DFT results

AM05 run on Nb2W3Mo4 (space group P-3m1) finished: calculated bandgap energy = 0.00 eV
M08-HX run on Hf2SnS6 (space group P-3m1), pressurized to 0.5 GPa finished: calculated E_g (direct) = 5.054 eV
DFT (PBEsol) run on Ti3Ge (space group Pm-3m) finished: mean atomic volume = 15.5 Å³/atom
HSE06 hybrid DFT run on Cu2MgSiO4 (space group C2/m) (remark: doubtful) finished: directional harmonic mean hole mass ⟨1/m_h*⟩⁻¹ = 2.470 mₑ
r2SCAN meta-GGA run on Zn2SnSiSb4 (space group I-4) (remark: doubtful) finished: m_e* = 0.29 mₑ
r2SCAN meta-GGA run on Ti2Cr (space group Cmcm), +2.4% uniaxial deformation along [010] finished: lowest zone-center optical phonon frequency (negative if imaginary) = 113.8 cm^-1
DFT (PBEsol) run on NbTi3Si4 (space group Pm) finished: electrical resistivity at 300 K = 31.4 uOhm cm
HSE06 hybrid DFT run on In2AlAs2Sb (space group P3m1), in the In2AlP2Sb lattice finished: calculated E_g (direct) = 0.368 eV
DFT (PBEsol) run on Mo6ZnSi (space group Pm-3) (remark: without LO-TO splitting) finished: ω_max(Γ) = 320 cm^-1
PET-OMAD-S+D3(BJ) (machine-learned potential) run on rhombohedral Bi2Te3 (space group R-3m), at 1.5 GPa finished: mean atomic volume = 30.6 Å³/atom [experiment: Bi2Te3 (R-3m) at ambient pressure: volume = 33.95 Å³/atom (diffraction)]
DFT (PBEsol) run on TiCoGe (space group P-62m), -2.4% uniaxial deformation along [11-20] finished: magnetic moment = 0.00 Bohr magnetons per atom
DFT (PBEsol) run on Ba2ScBiO6 (space group R-3) finished: lowest zone-center optical phonon frequency (negative if imaginary) = 15.44 cm^-1, relative permittivity ε_r (electronic contribution, averaged over directions) = 5.181, polarization-averaged long-wavelength refractive index = 2.276
PET-OMAD-S (machine-learned potential) run on hexagonal niobium diboride, (10-10) biaxial strain, ε_∥ = +1.6%, ε_⊥ = 0 (remark: without LO-TO splitting) finished: ω_max(Γ) = 751 cm^-1
r²SCAN+D3(BJ)-ATM run on Al4ZrTiO10 (space group Amm2) finished: m_e* = 3.90 mₑ
DFT (PBEsol) run on K2GeCl6 (space group I4/m), +1.5% [100]/[001] shear strain finished: calculated bandgap energy = 1.99 eV
r²SCAN+D3(BJ) run on CaZnSi (space group P4/nmm) finished: mean atomic volume = 20.0 Å³/atom